Calculated properties

[SCAN] zinc-blende BeSe in F4̄3m, #216: volume per atom = 17.1 Å³ per atom
[DFT (PBE)] Magnéli phase V5O9 in P-1: volume per atom = 10.2 Å³ per atom [observed: volume = 10.09 Å³/atom (diffraction)]
[HSE06+D3] hexagonal YGa₂ in P6/mmm, #191: volume per atom = 19.9 Å³ per atom [observed: volume = 21.05 Å³/atom (diffraction)]
[RPBE] antifluorite Rb₂O: volume per atom = 29.4 Å³ per atom [observed: volume = 25.52 Å³/atom (diffraction)]